{"formula": "NiPO4 (nickel(III) phosphate)", "sg": "#63", "xc": "r²SCAN+rVV10", "largest atomic moment [μB]": 0.99, "magnetisation [T]": 0.20, "size of the spin polarisation at Fermi level [%]": 80, "lead of parallel spins over the best other order [meV per magnetic atom]": 7}
{"formula": "BiPdO2Br", "sg": "I4mm", "xc": "r²SCANh", "calculated least direct gap [eV]": 1.39, "density [g/cm³]": 7.65}
{"formula": "Cs2LaIO6", "sg": "Fm-3m", "case": "gap: HSE06, wavelength: 589, thickness: 500", "xc": "r²SCAN+rVV10", "calculated Kane energy of the transition across the least direct gap [eV]": 0.00}
{"formula": "Mo7O(P2O7)6", "sg": "P1", "xc": "a learned potential, harmonic, on a structure that the potential relaxed and DFT didn't", "lowest optical phonon at Γ (negative if imaginary) by a learned potential [cm⁻¹]": 57, "highest phonon at Γ without the LO shift by a learned potential [cm⁻¹]": 1252, "lowest phonon among the waves that double the cell (negative if imaginary) by a learned potential [cm⁻¹]": 32, "most imaginary phonon (negative, or 0 if there is none) by a learned potential [cm⁻¹]": 0, "top of the phonon spectrum by a learned potential [cm⁻¹]": 1253, "mean phonon frequency by a learned potential [cm⁻¹]": 520}
{"formula": "ZrRhSi", "sg": "#62", "xc": "r2SCAN", "volume [Å³ per atom]": 16.0}
{"formula": "PuHg2", "sg": "P6/mmm", "xc": "HSE06", "formation energy [eV per atom]": -0.46}
{"formula": "HgCrF6", "sg": "#148", "xc": "PBE", "largest atomic moment [μB]": 1.57, "magnetisation [T]": 0.00, "lead of parallel spins over the best other order [meV per magnetic atom]": -1}
{"formula": "Yb2FeP2", "sg": "#72", "xc": "r2SCAN", "magnetic moment [μB per atom]": 0.00}
{"formula": "BaSiF6 (barium hexafluorosilicate)", "sg": "#166", "xc": "r2SCAN", "electronic permittivity by r2SCAN": 2.17}
{"formula": "CaCd2P2", "sg": "#164", "xc": "HSEsol", "volume [Å³ per atom]": 21.8, "measured": "volume 22.28 Å³/atom (diffraction)"}
{"formula": "CoAsS", "sg": "P213", "xc": "r2SCAN", "magnetic moment [μB per atom]": 0.00}
{"formula": "YZnAsO", "sg": "P4/nmm", "xc": "HSE06", "calculated band gap [eV]": 1.81, "measured": "band gap 1.9 eV (optical)"}
{"formula": "Mn3Sn", "sg": "#63", "xc": "r2SCAN", "volume [Å³ per atom]": 16.6, "measured": "Mn3Sn (P63/mmc): volume 15.77 Å³/atom (diffraction)"}
{"formula": "MgP4 (magnesium tetraphosphide)", "sg": "#14", "xc": "LAK", "magnetic moment [μB per atom]": 0.00}
{"formula": "Co8O2(AsO6)(AsO4)2", "sg": "#2", "xc": "r²SCAN+U", "calculated least direct gap [eV]": 0.67}
{"formula": "CrSbO4 (chromium antimonate)", "sg": "#109", "case": "double counting: following, kelvin: 600", "xc": "PBEsol+DMFT at 600 K", "magnetic ions' share of the states at the poorer edge of the gap by DMFT, taken as 0 if there is no gap or a wide band sets it [%]": 0.0}
{"formula": "CuNi4O5", "sg": "#12", "xc": "r2SCAN", "density [g/cm³]": 6.85, "energy above competing phases [meV/atom]": 14, "cohesive energy [eV/atom]": 4.74}
{"formula": "KCoO2", "sg": "#122", "xc": "r²SCAN+U", "lead of the best altermagnetic order over the best other [meV per magnetic atom]": 62.0}
{"formula": "Ba2CaAs2", "sg": "Ibam", "xc": "PBE", "energy above competing phases [meV/atom]": 19}
{"formula": "La5Te3", "sg": "#193", "xc": "r²SCAN+rVV10", "magnetic moment [μB per atom]": 0.00}
{"formula": "Co5NiPt2", "sg": "#123", "case": "double counting: fixed, kelvin: 600", "xc": "PBEsol+DMFT at 600 K with a fixed double counting", "magnetic ions' share of the states at the poorer edge of the gap by DMFT, taken as 0 if there is no gap or a wide band sets it [%]": 0.0}
{"formula": "K2Pb(CO3)2", "sg": "#166", "xc": "r2SCAN", "magnetic moment [μB per atom]": 0.00}
{"formula": "Fe7Rh9", "sg": "#221", "xc": "r2SCAN", "largest atomic moment [μB]": 3.46, "magnetisation [T]": 1.78, "size of the spin polarisation at Fermi level [%]": 63, "lead of parallel spins over the best other order [meV per magnetic atom]": 32}
{"formula": "OsO2F", "sg": "#5", "xc": "r²SCAN+rVV10", "energy above competing phases [meV/atom]": 13}